Experimentally, AlCu (η, C2/m) has a density of 5.31 g/cm³. DFT-PBE predicts that AlCu (P6₃/mmc) has a density of 4.815 g/cm³, a mean nearest-neighbour distance of 2.491 Å, a cell parameter a of 3.834 Å, a c-axis length of 4.904 Å and a mean Al-site bond distance (CN = 6) of 2.531 Å.
HSEsol gives a sheet of SnSSe a theoretical E_gap of 1.63 eV.
DFT-PBE predicts that HfTi₂NiSi₄ (Pm) has a DOS at EF of 0.573 states/eV per atom.
PBE+D3(BJ) gives AuSbS₂ (P4mm) (remark: doubtful) an E_form of -0.07 eV atom⁻¹.
rSCAN gives Ga₂PF (R3m) (remark: doubtful: it includes the strain energy of another functional's geometry) an E_form of -1.08 eV atom⁻¹.
DFT-PBEsol predicts that SiGe (Cm) (+2.4% uniaxial strain along [010]) has a cell parameter a of 20.38 Å, a lattice parameter b of 4.027 Å, a c-axis length of 5.503 Å, a density of 3.846 g/cm³, a mean nearest-neighbour distance of 2.385 Å and a shortest Ge–X distance (X in the first shell) of 2.400 Å.
optB86b-vdW gives Si₅Ge₃ (P4̄3m) a theoretical minimum direct band gap of 0.507 eV.
DFT-PBE gives NbMoRuCo (Pmmm) a V/N of 14.4 A^3/atom.
DFT (r2SCAN) gives Sc2GaAlO6 (P-6m2) an electron effective mass of 0.58 m₀.
PW91 gives Sn₅Si₇ (P3m1) (remark: doubtful: it includes the strain energy of another functional's geometry) an E_form of 0.18 eV atom⁻¹.
PW91 predicts that CuGaAsBr (I2₁2₁2₁) (under uniaxial strain of -0.75% in the [100] direction) has a V/N of 25.1 A^3/atom.
When CaIr2 (Fd-3m) is measured, the band gap is 0 eV (a metal, no gap). vdW-DF2 predicts that C15 CaIr₂ has a theoretical E_gap of 0.00 eV.
DFT (r2SCAN) predicts that Li₃Mn₂Ni₅O₁₂ (C2) has a theoretical lowest unoccupied minus highest occupied band energy on the Brillouin-zone sampling grid (can exceed the band gap, 0 if smaller than 0.1 eV) of 0.33 eV.
SevenNet-0 (machine-learned potential) predicts that L10 NiFe (P4/mmm) (+1.6% uniaxial strain along [001], other dimensions held) has a frequency of the lowest Γ-point optical mode (negative values denote imaginary frequencies) of 164.8 1/cm.
EAM (force field) predicts that CoNi₂Cu₄ (Imm2) (under uniaxial strain of +2.25% in the [010] direction) has a V/N of 11.5 A^3/atom.
DFT-PBE gives Sn2CdSeTe2 (P3m1) an E_form of -0.36 eV atom⁻¹.
HSE06@PBE gives GeSSe (I212121) a theoretical minimum direct band gap of 2.850 eV.
PBE+U gives CsPtNiF₆ (Imma) a V/N of 17.2 A^3/atom.
rev-vdW-DF2 gives WOSe (P6̄m2) (under uniaxial strain of -3% in the [0001] direction) an average strain perpendicular to the loading direction of 0.181 %.
PBE+D3 predicts that Mg2PCl (R3m) has a V/N of 25.3 A^3/atom.
MS2 gives Y₂ScAlO₆ (P6̄m2) (at 6 gigapascals) an electron effective mass of 0.88 m₀.
BLYP predicts that TiGeO4 (F-43m) (at 1.5 GPa) has a V/N of 23.4 A^3/atom.
DFT-PBEsol gives Al₂PSb (P4̄m2) (cell parameters taken from Al₂AsSb) an elastic stiffness coefficient c33 of 84.86 GPa and an elastic stiffness coefficient c44 of 42.79 GPa.
Experimentally, unstrained SnO2 (tetragonal, P42/mnm) has a band gap of 3.6 eV. GLLB-SC predicts that rutile SnO2 (P42/mnm) (-1% biaxial strain in the (001) plane) has a theoretical E_gap of 2.71 eV.
DFT-PBEsol predicts that GeSi₁₅ (Amm2) has a V/N of 20.3 A^3/atom.
As measured, InTe (P63/mmc) has a band gap of 2.1 eV (film, 1 layer, scanning tunnelling spectroscopy). PBE+D3(BJ) predicts that InTe (P6₃/mmc) has a theoretical minimum direct band gap of 0.347 eV.
DFT-PBEsol predicts that V₂AlC MAX phase (ε_biax = -1% in the (0001) plane) has an average DOS within approximately ±0.2 eV of the Fermi level of 0.546 states/eV per atom, a strain energy of 3.250 meV per atom and a ⟨σ∥⟩ (tension positive) of -3.831 GPa.
rev-vdW-DF2 predicts that WSe₃ (P4/ncc) has an electron effective mass of 0.37 m₀.
DFT-PBEsol gives In₂GaAlO₆ (Cm) (ε_biax = +1% in the (001) plane) an electron effective mass of 0.21 m₀.
DFT-PBEsol gives InGaN2 (Cm) a V/N of 13.3 A^3/atom.
DFT-PBE predicts that Sn2Pb3Si3 (Pm) has a shortest Pb–X distance (X in the first shell) of 2.730 Å and a distance from lead to the furthest atom in its first coordination sphere of 3.164 Å.
DFT-PBEsol predicts that InWO₃ (Pm3̄m) (initial space group R3c) has an energy difference ΔE with respect to the Pm3̄m phase of -1.16 meV per atom.